- cubic ZrSiO4 (zirconium(IV) silicate) (space group F-43m), P = 5 GPa: DFT (PBE) length of lattice vector a 8.172 Å, mass density 2.231 g/cm3, mean nearest-neighbour (NN) spacing 1.665 Å, mean distance between the zirconium site and the 4 closest atoms 1.926 Å; vs observed: ZrSiO4 (zircon, I41/amd) at ambient pressure: density = 4.7 g/cm³ (298 K)
- Cd2Zn2S3Se (space group P3m1), +0.5% biaxial strain in the (0001) plane: DFT (PBEsol) (remark: without LO-TO splitting) top zone-centre optical mode 331 1/cm
- orthorhombic CoSi (cobalt monosilicide) (space group Pmmn): DFT (PBEsol) volume per atom 10.9 Å^3/atom
- rhombohedral Bi2Se3 (space group R-3m): PBE+D3 elastic stiffness coefficient c44 21.82 GPa
- cubic HgTi3 (space group Pm-3m): DFT (PBEsol) calculated VBM–CBM gap 0.00 eV
- galena (PbS) (space group Fm-3m): r2SCAN meta-GGA length of lattice vector a 5.967 Å, mass density 7.479 g/cm3, mean nearest-neighbour (NN) spacing 2.984 Å; vs observed: a = 5.936 Å (galena), density = 7.6 g/cm³ (cubic, 298 K)
- monoclinic PdAu3 (space group C2/m), ε_biax = +1.6% in the (100) plane: SevenNet-l3i5 (machine-learned potential) total energy per atom referenced to zero strain 3.712 meV atom⁻¹, ⟨σ∥⟩ (tension positive) 2.056 GPa
- perovskite rubidium trifluoromanganate, ε_biax = -1% in the (001) plane: AM05 harmonic mean of the directional hole effective masses 2.986 mₑ, largest single-site spin moment (m_max) 4.490 Bohr magnetons, total energy per atom referenced to zero strain 1.388 meV atom⁻¹, ⟨σ∥⟩ (tension positive) -1.456 GPa
- GeSe (germanium(II) selenide), sheet: DFT (PBEsol) conduction band minimum below the vacuum level 3.42 eV
- B3 zinc monoxide: PET-OMat-S (machine-learned potential) shear modulus (VRH average) 41.21 GPa, VRH-averaged elastic modulus E 111.7 GPa, elastic stiffness coefficient c11 156.9 GPa, elastic stiffness coefficient c12 113.7 GPa, elastic stiffness coefficient c44 63.38 GPa, Poisson's ratio (Voigt–Reuss–Hill average) 0.355; vs observed: ZnO (P63mc): shear modulus = 46 GPa (polycrystal, 298 K), Poisson's ratio = 0.345 (isotropic average of measured elastic constants); ZnO (hexagonal, P63mc): Young's modulus = 122 GPa (293 K, polycrystal average from single-crystal data)
- hexagonal CaPt2Al9 (space group P6/mmm), ε_biax = +1% in the (0001) plane: DFT (PBE) out-of-plane strain ε⊥ for the (0001) orientation -0.950 %
- monoclinic SnWO5 (space group Pm), ε_biax = -1% in the (001) plane: DFT (PBEsol) volume per atom 13.4 Å^3/atom
- tetragonal Sr2ZrPbO6 (space group I4/m): SevenNet-0 (machine-learned potential) volume per atom 14.9 Å^3/atom
- AuAgZn6 (space group R-3m), at 7.5 GPa: DFT (PBE) calculated VBM–CBM gap 0.00 eV
- orthorhombic InGaAlAs3 (space group Pmm2), +0.75% uniaxial deformation along [001]: DFT (PBEsol) longest As–neighbour distance in the first coordination sphere 2.616 Å
- rhombohedral AlB3N2As2 (space group R3m): PET-OMat-S (machine-learned potential) volume per atom 11.2 Å^3/atom